DFT results

According to DFT (PBE), TiCl3 (Cmcm) has an E_form of -1.59 eV atom⁻¹. Measurements on TiCl3 (phase not stated) find a formation enthalpy of -172.3 kcal/mol, or -1.868 eV/atom (298 K, reduction equilibria).
According to r2SCAN meta-GGA, BiGaF6 (R-3) has a cell volume per atom of 11.2 Å^3/atom.
At the r2SCAN meta-GGA level, Pd6Si2P (P-6) shows a net magnetic moment μ of 0.00 μB/atom.
At the r²SCAN+U level, FeThI5Cl (P1) shows a volumetric mass density of 4.55 g/cm3 and a decomposition energy (negative if stable) of 70 meV atom⁻¹.
At the r²SCANh level, CsYO2 (P6_3/mmc) shows a calculated VBM–CBM gap of 4.11 eV.
At the DFT (PBE) level, Cr3GeC (Cmcm) shows a net magnetic moment μ of 0.00 μB/atom.
At the r2SCAN meta-GGA level, LiRhAl2 (Fm-3m) shows a volumetric mass density of 5.05 g/cm3, a decomposition energy (negative if stable) of -30 meV atom⁻¹, a cohesive energy of the solid of 4.29 eV atom⁻¹ and a density of states at the Fermi level of 0.35 per eV per atom.
At the r2SCAN meta-GGA level, YPd2B2 (C2/c) shows a cell volume per atom of 14.2 Å^3/atom.
According to r2SCAN meta-GGA, Li2EuSiS4 (I-42m) (remark: the magnetic order is undecided) has a net magnetic moment μ of 0.88 μB/atom.
According to r²SCAN+U, Na5Fe3O8 (C2/m) has a calculated smallest direct gap of 0.55 eV.
At the r2SCAN meta-GGA level, K3Ag3Sb2 (R-3m) shows a volumetric mass density of 4.57 g/cm3, a decomposition energy (negative if stable) of -30 meV atom⁻¹ and a cohesive energy of the solid of 2.46 eV atom⁻¹.
At the r²SCAN+rVV10 level, finnemanite (Pb5As3O9Cl) shows an E_form of -1.41 eV atom⁻¹.
At the r²SCAN+U level, Sr2CoSbO6 (P-1) shows a net magnetic moment μ of 0.00 μB/atom.
According to r2SCAN meta-GGA, TlCu2S2 (I4/mmm) (without spin polarization) has a cell volume per atom of 19.2 Å^3/atom. In the lab, TlCu2S2 (I4/mmm) shows a volume of 19.09 Å³/atom (diffraction).
According to r2SCAN meta-GGA, Rb2Pd3F12 (P-4) has a largest site-resolved magnetic moment of 1.30 μB, a saturation magnetization of 0.00 T, a Fermi-level spin polarization magnitude of 0.0 % and an energy gain of the FM state over the most stable alternative spin configuration of -20 meV per magnetic atom.
According to r²SCAN+U, Cr3O5 (C2/c) has a largest site-resolved magnetic moment of 2.24 μB, a saturation magnetization of 1.18 T, a Fermi-level spin polarization magnitude of 100 % and an energy gain of the FM state over the most stable alternative spin configuration of 15 meV per magnetic atom.
At the r2SCAN meta-GGA level, CuCdO2 (C2) shows a largest site-resolved magnetic moment of 0.53 μB, a saturation magnetization of 0.00 T and an energy gain of the FM state over the most stable alternative spin configuration of -98.5 meV per magnetic atom.
According to r²SCAN+U+rVV10, Cs3Mo2Cl9 (P-3m1) has a largest site-resolved magnetic moment of 2.07 μB, a saturation magnetization of 0.00 T and an energy gain of the FM state over the most stable alternative spin configuration of -28 meV per magnetic atom.
According to r2SCAN meta-GGA, TlTaS3 (R3m) has a calculated smallest direct gap of 1.76 eV. When TlTaS3 (Pnma) is measured, the optical gap is 0.78 eV (at an unstated temperature).
According to DFT (PBEsol), MnNb2O7 (C2/c) has a cell volume per atom of 10.9 Å^3/atom.
At the DD-RSH-CAM with spin-orbit coupling level, Ba2AsI (R-3m) shows a calculated energy by which the lowest direct gap exceeds the band gap with the DD-RSH-CAM functional of 0.00 eV.
At the r2SCAN meta-GGA level, KUNbO6 (Pbcm) shows an E_form of -2.95 eV atom⁻¹.
At the r²SCAN+U level, La3FeO6 (Cmc2_1) shows an E_form of -3.30 eV atom⁻¹.
According to HSE06 hybrid DFT, Ba3Mg3Sb4 (I-43d) has a calculated VBM–CBM gap of 0.89 eV.
According to r2SCAN meta-GGA, NbS (Pnma) (without spin polarization) has a volumetric mass density of 6.47 g/cm3, a cohesive energy of the solid of 5.80 eV atom⁻¹ and a density of states at the Fermi level of 0.66 per eV per atom.
According to r²SCAN+U, LuUF8 (P-4) has a volumetric mass density of 7.59 g/cm3 and a decomposition energy (negative if stable) of 26 meV atom⁻¹.
According to r²SCANh, BeScGaS4 (Pnma) has a calculated smallest direct gap of 2.49 eV, a volumetric mass density of 3.07 g/cm3 and a decomposition energy (negative if stable) of 29 meV atom⁻¹.
At the DFT (PBE) level, LuIr3Ge2 (P6/mmm) shows an E_form of -0.53 eV atom⁻¹.
According to r²SCAN+rVV10, NaRuIrO6 (P312) has a net magnetic moment μ of 0.00 μB/atom.
At the r2SCAN meta-GGA level, Rh2O3 (R-3m) shows a net magnetic moment μ of 0.00 μB/atom.
At the r²SCAN+U+rVV10 level, TiV2Cl6 (Pnn2) shows a cell volume per atom of 21.6 Å^3/atom.
At the DFT (PBE) level, Ba5Cd2Sb4O2 (C2/m) shows a net magnetic moment μ of 0.00 μB/atom.